Within r²SCAN, Ge3C (space group P3m1) (remark: doubtful: it includes the strain energy of another functional's geometry) is found to have an energy of formation of 0.6 eV/atom.
Within LDA, the (101) rutile germania surface (4.8 Å film) is found to have an electron affinity of 5.0 eV.
Within LDA, indium(III) arsenide is found to have a volume of 27 Å³/atom. In experiments on it, the volume is 27.79 Å³/atom (diffraction).
ordered Al₀.₅Ga₀.₅Sb (space group P4̄m2, no. 115) was studied in PET-OMat-S (machine-learned potential), where its elastic Debye temperature equals 267.9 K.